First-principles data

S1 Se1 W1 (R3m, No. 160), 2D sheet, N = 5 layers by optB86b-vdW (remark: doubtful) -> IP 5.73 eV
orthorhombic GeS (Pnma), sheet, 1 layer by rev-vdW-DF2 -> IP 5.22 eV [observed: GeS (orthorhombic layered, Pnma): ionisation energy 5.74 eV (XPS)]
Al1 O2 Rb1 (Pna2₁, No. 33), (010) face, film thickness 11.9 Å by r2SCAN -> IP 4.76 eV
Al1 As1 Ga1 N1 (R3m, No. 160), (11-20) face, film thickness 3.5 Å by LDA -> IP 5.70 eV